Compound, Space group, Method, Remark, Result, expt.
NiGe (nickel monogermanide), P4/nmm, DFT-PBEsol, -, V/N 12.8 Å^3/atom, NiGe (Pnma): volume 13.40 Å³/atom (diffraction)
WAs2 (tungsten diarsenide), P6_422, DFT (LDA), -, electronic density of states near the Fermi level (within about 0.2 eV) 0.476 states/eV per atom, -
CaHfO3, C2/m, DFT-PBEsol, -, static dielectric constant 12.8, -
sodium silver gold oxide (Na6AgAuO2), P-6m2, DFT-PBEsol, without LO-TO splitting, highest-frequency Γ mode without LO–TO splitting 488 cm^-1, -
Zr-Os-Sn compound ZrOsSn, P-62m, DFT-r2SCAN, -, E_f -0.29 eV atom⁻¹, -
InGeS3, P-31m, HSE06+D3(BJ), -, calculated smallest valence-to-conduction band gap at the same k-point 2.757 eV; hole effective mass mh* harmonically averaged over directions 1.145 m₀, -
SrZrF6 (strontium hexafluorozirconate), P312, MS0, -, E_f -3.88 eV atom⁻¹, -
chromium gallium telluride (CrGa2Te4), P-3m1, r2SCAN+rVV10, -, crystal density 5.644 g/cm^3; mean NN distance 2.654 Å; cell length a 4.145 Å; c 13.87 Å; mean first-shell distance ⟨R⟩ for the Te site 2.717 Å, -
cesium zinc antimonide (Cs4ZnSb2), R-3m, PBEsol+SOC, -, lowest zone-centre optic mode frequency (negative when imaginary) 20.93 cm^-1, -
barium strontium platinum germanide (BaSrPt2Ge6), Amm2, DFT-r2SCAN, -, cell length a 6.431 Å; lattice constant b 6.470 Å; c 10.16 Å; crystal density 8.252 g/cm^3; mean NN distance 2.685 Å; shortest Ge nearest-neighbour distance 2.507 Å, -
Mo-Co-Ni-Al compound MoCoNi2Al2, I4/mmm, DFT (LDA), -, electronic density of states near the Fermi level (within about 0.4 eV) 0.705 states/eV per atom; largest on-site spin moment 0.000 μB, -
CdTlAsSe, R3m, mBEEF, -, V/N 30.1 Å^3/atom, -